Formula & Space group & Case & Method & Result & experiment \\
\hline
Ag16Cd7PdSi8Se24S8 & #8 & - & r²SCANh & computed energy gap 0.6 eV & - \\
Pb3TiO6 & #146 & - & HSE & computed energy gap 2.9 eV & - \\
Sr3Ta4O13 & #4 & - & HSE & computed energy gap 4.5 eV & - \\
RbNaBa5Sc4Sn4 & #107 & - & r²SCAN+rVV10 & ΔEf -0.5 eV/atom & - \\
AcNi2As2(101) & #139 & spin-paired calculation & r²SCAN & vacuum work function 4.4 eV & - \\
AsP3S6 & #11 & - & HSE06+D3 & computed energy gap 2.8 eV & - \\
Nb3Si5As(001) & #5 & - & r²SCAN & adsorption energy of the undissociated H2 molecule with the r²SCAN meta-GGA -0.54 eV & - \\
PbF3 & #132 & - & HSE06+D3 & computed minimum direct band gap 3.48 eV; computed Eg (with SOC) 3.40 eV; calculated density 6.92 g/cc; energy relative to competing phases -29 meV per atom & - \\
TiGe2O6 & #31 & - & r²SCAN & magnetization M 0.0 μ_B/atom & - \\
ZrTi4N6 & Cmcm & - & r²SCAN & bulk modulus B 262 GPa & - \\
NaLi2Tl3Cu2In2S10 & #5 & - & r²SCAN & volume 23 Å³ per atom & - \\
Hf2SiN4(310) & #227 & - & r²SCAN & E_surf 1.4 J m-2 & - \\
beryllium aluminum silicate (Be3Al2Si6O18) & #192 & - & r²SCAN, with faces that a learned potential relaxed and DFT didn't & 5 nm particle formation energy from slabs optimized with a machine learning potential rather than DFT -2.894 eV/atom & - \\
La3Ge2 & #148 & - & r²SCAN & energy relative to competing phases 50 meV per atom; total DOS at the Fermi energy 0.40 per eV per atom & - \\
NaZn2AlO4 & #31 & - & HSE & computed energy gap 4.1 eV & - \\
Mn2CrSbO6 & R3 & - & r²SCAN+U & maximum atomic magnetic moment μ_max 4.17 μB; magnetization 0.00 T; energy gain of the FM state over the most stable alternative spin configuration -31 meV per magnetic atom & Mn2CrSbO6 (P21/c): ordered moment = 4.8 μB (for Mn, 2 K, neutron powder diffraction) \\
Mg2Al2GeTe3 & #4 & - & HSE & ΔEf -0.6 eV/atom & - \\
ordered Sn0.75Ge0.25Se & #6 & - & HSE & computed energy gap 1.1 eV & - \\
Ra2PO2N2H & P212121 & - & r²SCAN+D4 & G-modulus 35 GPa; modulus of elasticity 90 GPa & - \\
Hf3N4 & Pnma & neutral N vacancy & r²SCAN & ΔM_tot per vacancy 0.00 μB & - \\
Y2Zr6N9 & #162 & - & r²SCAN & magnetization M 0.0 μ_B/atom & - \\
ThV2SiCP(001) & #123 & - & r²SCAN & vacuum work function 2.7 eV & - \\
lead hafnate (PbHfO3) & #148 & - & HSE & computed minimum direct band gap 4.85 eV; computed Eg (with SOC) 3.94 eV; calculated density 7.37 g/cc; energy relative to competing phases 35 meV per atom & PbHfO3 (perovskite, Pbam): band gap = 3.4 eV (optical measurement) \\
HfTi2Ni2 & #12 & - & r²SCAN & calculated density 8.41 g/cc; energy relative to competing phases 67 meV per atom; cohesive energy per atom 5.31 eV/atom; total DOS at the Fermi energy 0.91 per eV per atom & - \\
alpha-zinc phosphide & - & - & r²SCAN & magnetization M 0.0 μ_B/atom & - \\
Zr2CuN & P63/mmc & (10-11) surface & r²SCAN & vacuum work function 3.9 eV & - \\
Zr8Rh7Bi8 & #111 & - & r²SCAN & volume 22 Å³ per atom & - \\
CaTh3C2 & #139 & face: (0 0 1) & r²SCAN & mean surface energy of the equilibrium morphology 0.91 J m-2; fractional area of the dominant set of symmetry-equivalent faces on the Wulff polyhedron 27 %; degree of flatness of the equilibrium particle shape 1; elongation of the Wulff polyhedron 1.07; particle sphericity from the Wulff construction 0.94; formation energy of a 5 nm nanoparticle 0.056 eV/atom & - \\
CaCu4Zn5In2(101) & #127 & slab: large & the study of adsorption in BEEF-vdW (on RPBE's structures) & σ_BEEF-vdW(ΔE_ads(H)) 0.11 eV & - \\
KBaCrO3I & #129 & - & r²SCAN+rVV10 & magnetization M 0.0 μ_B/atom & - \\
Pb4ZnBeSi4O14 & #81 & - & r²SCAN & electronic contribution to the dielectric constant from r2SCAN 3.81 & - \\
CdSc2S4 & #227 & - & r²SCAN+rVV10 & magnetization M 0.0 μ_B/atom & - \\